First-principles data

formula & symmetry & case & theory & remark & result & observed \\
\hline
indium antimonide & - & -1.5% biaxial strain in the (001) plane & DFT-LDA & - & minimum optical phonon frequency ω$_{min}$ at the Γ point (imaginary modes negative) 181.1 1/cm & - \\
monoclinic O$_{8}$TiVW$_{2}$ & Cm & - & MACE-MPA-0 (machine-learned potential) & - & minimum optical phonon frequency ω$_{min}$ at the Γ point (imaginary modes negative) -39.09 1/cm & - \\
GeAsSe & - & sheet, -1% uniaxial strain in its plane, at right angles to a shortest lattice vector & DFT (PBE) & - & transverse in-plane strain ε$_{trans}$ 0.579 % & - \\
hexagonal NiPt & P-6m2 & - & r2SCAN meta-GGA & - & magnetic moment per atom 0.58 μB per atom & NiPt (disordered, Fm-3m): saturation moment per atom 0.25 μB (disordered, vibrating sample magnetometer) \\
trigonal AlB$_{3}$N$_{2}$P$_{2}$ & P3m1 & at 1 GPa & MS2 & - & electronic DOS in a window of about ±0.2 eV centered on the Fermi energy 0.157 states/eV per atom & - \\
monoclinic ordered GeS$_{0.25}$Se$_{0.75}$ & Pm & - & DFT-LDA & doubtful & electron effective mass m* 0.25 m0 & - \\
monoclinic ordered GeS$_{0.2}$Te$_{0.8}$ & Cm & +2.4% biaxial strain in the (001) plane, other dimensions held & DFT-LDA & - & hole effective mass (harmonic mean over directions) 0.347 m0 & - \\
face-centered tetragonal indium & - & at 2 GPa & PET-OMat-S (machine-learned potential) & - & volume per atom 26.2 Å^3/atom & In (I4/mmm) at ambient pressure: volume 26.14 Å³/atom (diffraction) \\
tetragonal cupric oxide & P4$_{2}$/mmc & +0.75% uniaxial strain along [001] & DFT (PBE) & - & calculated band gap 0.00 eV & - \\
wurtzite BP & P63mc & - & DFT (PBE) & without LO-TO splitting & highest phonon wavenumber at q = 0 (without LO–TO splitting) 797 1/cm & BP (zinc blende, F-43m): highest zone-centre phonon 794 cm⁻¹ (300 K, Raman scattering) \\
monoclinic CoGe$_{4}$NiPt$_{2}$ & Pm & - & PET-OMat-S (machine-learned potential) & - & shear modulus (VRH average) 56.96 GPa; polycrystalline Young's modulus (Hill) 150.1 GPa; Poisson's ratio from the Hill-averaged bulk and shear moduli 0.318; longitudinal sound speed in the polycrystalline material 4.424 km s⁻¹; transverse acoustic velocity v$_{T}$ in polycrystalline form 2.285 km s⁻¹; Debye characteristic temperature from elastic data 307.5 K & - \\
orthorhombic HgMg$_{2}$O$_{4}$Zn & Amm2 & - & DFT (PBE) & - & volume per atom 14.3 Å^3/atom & - \\
triclinic CdHg$_{5}$S$_{6}$ & P1 & - & SevenNet-0 (machine-learned potential) & - & shear modulus (VRH average) 8.24 GPa; polycrystalline Young's modulus (Hill) 20.99 GPa; Poisson's ratio from the Hill-averaged bulk and shear moduli 0.274; longitudinal sound speed in the polycrystalline material 1.959 km s⁻¹; transverse acoustic velocity v$_{T}$ in polycrystalline form 1.093 km s⁻¹; Debye characteristic temperature from elastic data 121.9 K & - \\
CuMnSSe & - & two-dimensional crystal & WC & not the ground state & magnetic moment per atom 1.00 μB per atom & - \\
monoclinic Pb$_{6}$S$_{5}$Se & C2/m & at 1 GPa & r2SCAN meta-GGA & - & lattice parameter along the a axis 18.42 angstrom; lattice parameter b 4.225 angstrom; c-axis lattice parameter 8.452 angstrom; density ρ 7.691 g/cm³; mean nearest-neighbor separation 2.961 angstrom; shortest Pb–X distance (X in the first shell) 2.945 angstrom & - \\
orthorhombic GeSiSn$_{2}$Te$_{8}$ & Pmmm & - & DFT (PBEsol) & - & ΔE$_{f}$ 0.19 eV per atom & - \\